Calculated properties

r2SCAN shifted to the HSE06 gap run on H6RhY (R-3m) finished: refractive index at 589 nm (E ⊥ c) = 2.80, RI at 589 nm (along c) = 2.97
r2SCAN run on BaRuO3 (barium ruthenate) (P3m1) finished: total magnetic moment per atom = 0.00 μ_B/atom; vs experiment: BaRuO3 (3C cubic perovskite, Pm-3m): saturation moment per atom = 0.16 μB
r2SCAN run on Al2Pt2Y (I4/mmm) finished: cell volume per atom = 18.4 A^3/atom
r2SCAN+U run on MgO7V3 (Pnma) finished: shortest V–O distance = 1.62 Å, shortest Mg–O distance = 2.05 Å